Simulation summary

Within r2SCAN, LiRhBi (P4/nmm) is found to have a compression modulus of 51 GPa. Within r2SCAN, Gd₁₆Bi₁₅GaO₄₈ (R3) is found to have a computed energy band gap of 3.0 eV. Within r2SCAN+U, alpha-silver gallium oxide is found to have a total magnetic moment per atom of 0.0 μB per atom. Within r2SCAN, Y₂InGe₂ (P4/mbm) is found to have an average vacancy-set energy of 0.81 eV. delafossite silver aluminate (R-3m) was studied in r2SCAN+rVV10, where its average volume per atom equals 11 A^3/atom. In the lab, AgAlO2 (P63/mmc) shows a volume of 11.09 Å³/atom (diffraction). Within r2SCAN, GdNi₂P₂ (I4/mmm) is found to have a volumetric mass density of 7.91 g/cm3, a ΔE vs. competing phases of -15 meV per atom, a cohesion energy of 5.09 eV/atom and a total density of states (TDOS) at EF of 0.31 per eV per atom. the La₅Sb₄Te (103) surface (Immm) was studied in r2SCAN, where its WF equals 3.4 eV. Within r2SCAN, the Ti₄GaC₃ MAX phase (10-10) surface is found to have a γ_surf of 2.1 J/m2. Within r2SCAN, the WRh (001) surface (Pmma) is found to have a γ_surf of 2.4 J/m2. the CeRu₄Sb₁₂ (110) surface (Im-3) was studied in r2SCAN, where its γ_surf equals 1.1 J/m2. Within r2SCAN+U, double perovskite Lu₂NiMnO₆ is found to have an average volume per atom of 11 A^3/atom. Within r2SCAN+rVV10, Al₄SnO₇ (C2/c) is found to have an average volume per atom of 13 A^3/atom.